Computed values

BaN2 (C2/c), -3.6% uniaxial strain along [100] / DFT-PBEsol / DOS within ~0.2 eV of E_F 0.479 states/eV per atom / elastic strain energy 3.501 meV atom⁻¹ / uniaxial stress σ (positive in tension) -1.711 GPa
trigonal ordered In₀.₅Al₀.₅N (#156) / DFT-PBE (remark: without LO-TO splitting) / highest phonon wavenumber at q = 0 (without LO–TO splitting) 691 1/cm
sinoite (disilicon dinitride oxide) / PET-OMAD-S+D3(BJ) (machine-learned potential) / cell volume per atom 11.7 A^3/atom [experiment: volume 11.81 Å³/atom (diffraction)]
willemite-II silicon nitride, +1.12% shear strain between [001] and [110] / DFT (LDA) / elastic strain energy 0.813 meV atom⁻¹ / τ 2.458 GPa